Simulation summary

Compound  Symmetry  System  experimental value  Theory  Remark  Mean atomic volume [A^3/atom]
ZrSnO4  Pnc2  -  -  PET-OMat-S (machine-learned potential)  -  13
cubic cesium lead tribromide  Pm-3m  uniaxial [110] strain of +1%  unstrained CsPbBr3 (Pm-3m): volume = 40.45 Å³/atom (diffraction)  DFT (PBE)  -  43
SnGeSi4N8  Pm  uniaxial [001] strain of +1.5%  -  DFT (PBEsol)  -  12
EuPdRuAs2  P4/nmm  -  -  DFT (PBE)  -  19
GeSiS2Se2  C2  uniaxial [001] strain of +1%  -  DFT-LDA  -  23
Mn3Co2Ni  P4/mmm  -  -  SevenNet-l3i5 (machine-learned potential)  -  12
CuAu-ordered GaInP2  -  -  -  PET-OMat-S (machine-learned potential)  -  24
NbTa3O10  Pm  -  -  MACE-MPA-0 (machine-learned potential)  doubtful  14
CoWAs8  P-31c  -  -  DFT (PBE)  -  18
FeCoPtNi  Pmmm  +1% uniaxial strain along [010]  -  DFT-LDA  -  12
As  Cmce  +1.5% uniaxial strain along [001]  unstrained As (Cmce): volume = 22.43 Å³/atom (diffraction)  PBE+D3(BJ)  -  22
HgZnSeTe  R3m  under biaxial strain of -4.5% in the (10-10) plane  -  DFT (PBEsol)  -  27
ZrHf2GeO8  Pmm2  -  -  DFT (PBEsol)  -  11
BiSbSe3  Pnma  uniaxial [010] strain of -1%  -  PET-OMat-S+D3(BJ) (machine-learned potential)  -  27
TiHf2N2O  I4/mmm  at 4 GPa  -  PET-OMat-S (machine-learned potential)  -  11
Hg2SSe  P-4m2  -  -  PET-OMAD-S+D3(BJ) (machine-learned potential)  -  26
Pt3Pd2Ni3Si4  Pm  +1.5% uniaxial strain along [001]  -  DFT (PBE)  -  14
AlYN2  Cm  Pm-type order, 50% pairs of dissimilar atoms  -  PET-OMAD-S (machine-learned potential)  -  14
SnGe3  P-3m1  under biaxial strain of +0.8% in the (0001) plane  -  GFN1-xTB (tight binding)  -  27
ZnBe3O3Se  Pm  -  -  AM05  -  11
Cs2TiCl6 (cesium titanium(IV) chloride)  Fm-3m  -  volume = 29.64 Å³/atom (diffraction)  DFT (PBE)  -  33
Fe8Co3MnO16  P-4m2  -  -  PBE+U  -  11
zinc-blende InSb  F-43m  -1.6% uniaxial strain along [111]  unstrained InSb (F-43m): volume = 34.12 Å³/atom (diffraction)  CHGNet 0.3.0+D3(BJ) (machine-learned potential)  -  35
WZrO5  I4mm  at 6 GPa  -  DFT (PBE)  -  19
HfZr2Ti2N5  R3m  -0.75% biaxial strain in the (0001) plane  -  DFT (PBEsol)  -  11
Hf2Ba2N3H3  P-4m2  -  -  PET-MAD-S 1.6 (machine-learned potential)  -  15
LaAlO3 (lanthanum aluminum oxide)  P3m1  -  LaAlO3 (Pm-3m): volume = 11.11 Å³/atom (diffraction)  SCAN  -  13
C15 Laves phase Pd2Ba  -  -  -  RPBE  -  23
Zn7S4Se3  R3m  R3m-type order, 14% pairs of dissimilar atoms  -  DFT (PBEsol)  -  20
Re2Co2SrO7  R32  -  -  PBE+U  -  20
o-phosphorus(V) oxide  -  -  volume = 12.45 Å³/atom (diffraction)  DFT (PBEsol)  -  13
Au3AgO2  R-3m  under biaxial strain of +1.5% in the (0001) plane  -  TPSS  -  18